Computed values

DFT-LDA gives Sc₂SiGeSe₆ (R3) (-3% biaxial strain in the (0001) plane) a computed band gap of 0.56 eV. DFT (PBEsol) predicts that ZrHfMg₂N₄ (P2/m) (remark: doubtful) has a total (electronic + ionic) dielectric constant of 43.9. MACE-MPA-0 (machine-learned potential) predicts that NiK₂F₂Br₂ (C2/m) has a Hill-averaged shear modulus G_H of 9.67 GPa, a VRH Young's modulus of 25.00 GPa, a VRH Poisson's ratio of 0.293, a longitudinal acoustic velocity (polycrystalline average) of 3.213 km/s, a polycrystalline transverse sound velocity of 1.739 km/s and a Debye temperature from elastic wave velocities of 198.0 K. DD-r2SCANH gives Al2SeS (Pmn21) a computed band gap of 2.93 eV. rSCAN gives TiW₂Nb₂C₅ (P3m1) a ΔE_f of -0.26 eV per atom. DFT (PBEsol) gives AgK₂Sb (Cmcm) (-2.25% uniaxial strain along [100], other dimensions held) an E_strained − E_unstrained of 2.172 meV atom⁻¹ and a uniaxial stress (tension positive) of -0.961 GPa. DFT-LDA predicts that GaBrI₂ (P-1) (at 8 GPa) (remark: without LO-TO splitting) has a highest phonon wavenumber at q = 0 (without LO–TO splitting) of 286 cm-1. HSE06 hybrid DFT gives LaMg₂Si₂ (P4/mmm) a mean atomic volume of 21.5 Å³/atom. HSE06 hybrid DFT gives RhCaSiN (P4/nmm) a ΔE_f of -1.16 eV per atom. DFT (PBEsol) predicts that Zn₂SSe (P3m1) (-0.5% biaxial strain in the (0001) plane) has a computed lowest direct bandgap of 1.461 eV. r2SCAN+rVV10 gives SnSe (P3m1) (-1.2% biaxial strain in the (0001) plane) a mean atomic volume of 30.3 Å³/atom. Experimentally, unstrained SnSe (Fm-3m) has a volume of 27.27 Å³/atom (diffraction). PET-MAD-S 1.6 (machine-learned potential) predicts that Ga₂AlInAsSb₃ (Pm) has a mean atomic volume of 28.9 Å³/atom.